DFT results

Q: What does HSE06 give for Cs6Ni5F16 (No. 64)?
A: The calculated band gap is 6.20 eV.

Q: What does HSE06 give for cristobalite-type boron phosphate?
A: The calculated band gap is 9.53 eV.

Q: What does HSE06 give for ScVNi2Sn2 (No. 160)?
A: The calculated band gap is 0.62 eV.

Task: estimate the DD-r²SCANH with spin-orbit coupling result for CdZn2S3 (Cc).
Answer: calculated band gap 3.33 eV

Q: What does G0W0 with spin-orbit coupling give for antimony telluroiodide (SbTeI) (No. 12)?
A: The calculated band gap is 1.29 eV.
Experimentally, SbTeI (phase not stated) has an optical gap of 1.28 eV (in the basal plane, light polarised E perpendicular to c).

Task: estimate the r²SCAN result for silver(II) hexafluoroantimonate (AgSb2F12) (No. 2).
Answer: calculated band gap 1.18 eV

Task: estimate the DD-RSH-CAM with spin-orbit coupling result for langasite-type BTGS.
Answer: calculated band gap 7.55 eV

Q: What does r²SCAN give for Ge4Te3S (R3m)?
A: The calculated band gap is 0.48 eV.

Q: What does an optimally tuned hybrid give for boron nitride (BN) (No. 42)?
A: The calculated band gap is 5.66 eV.
In experiments on BN (hexagonal, P63/mmc), the band gap is 6.4 eV (approximate).

Q: What does G0W0 with spin-orbit coupling give for MgZnSi2P4 (No. 82)?
A: The calculated band gap is 2.22 eV.

Task: estimate the HSE06 result for Ag2SnSe2S (No. 36).
Answer: calculated band gap 0.81 eV

Q: What does r²SCAN give for BaCu3Se3 (Pm-3n)?
A: The calculated band gap is 0.00 eV.

Q: What does HSE06 give for Y6FeSi2S14 (P3)?
A: The calculated band gap is 2.54 eV.

Q: What does HSE06 give for nitrogen (N) (No. 167)?
A: The calculated band gap is 9.72 eV.
When N2 (Pa-3) is measured, the optical gap is 8.5 eV (film, 6 K, VUV absorption).

Task: estimate the r²SCAN+rVV10 result for PbLa2Te4 (No. 12).
Answer: calculated band gap 1.38 eV

Task: estimate the G0W0 with spin-orbit coupling result for Ag2SiO3 (P212121).
Answer: calculated band gap 2.34 eV

Q: What does HSE06 give for La2ZrO5 (No. 62)?
A: The calculated band gap is 5.21 eV.

Task: estimate the HSE06 result for Sn3SiO8 (No. 71).
Answer: calculated band gap 3.37 eV

Q: What does HSE06 give for KC2O2N5 (No. 14)?
A: The calculated band gap is 3.88 eV.

Q: What does HSE06 give for SnGeTe3 (No. 162)?
A: The calculated band gap is 0.00 eV.

Q: What does HSE06 give for cesium tetratitanate (Cs2Ti4O9) (No. 12)?
A: The calculated band gap is 4.75 eV.

Task: estimate the r²SCANh result for MgHgSe2 (Pmn21).
Answer: calculated band gap 1.37 eV

Q: What does G0W0 with spin-orbit coupling give for RaSiO3 (Pm-3m)?
A: The calculated band gap is 2.19 eV.

Q: What does DD-r²SCANH give for Na3BeAlSi2O8 (P21212)?
A: The calculated band gap is 8.80 eV.

Task: estimate the HSE06 result for CuGa2AsTe2 (I-4m2).
Answer: calculated band gap 0.86 eV

Task: estimate the r²SCAN result for Sr3Zr2O7 (No. 63).
Answer: calculated band gap 4.06 eV

Task: estimate the r²SCAN result for Ba3Al10TiO20 (No. 12).
Answer: calculated band gap 3.76 eV

Q: What does HSEsol give for InAsS3 (Cmc21)?
A: The calculated band gap is 1.45 eV.

Q: What does DD-r²SCANH with spin-orbit coupling give for MgHg2CdSe4 (No. 121)?
A: The calculated band gap is 1.21 eV.

Task: estimate the HSE06 result for sodium metaphosphate (NaPO3) (No. 14).
Answer: calculated band gap 7.25 eV

Q: What does HSE06 give for bismuth orthoborate (BiBO3) (No. 14)?
A: The calculated band gap is 4.43 eV.

Q: What does an optimally tuned hybrid with spin-orbit coupling give for ZnBeO2 (No. 33)?
A: The calculated band gap is 6.00 eV.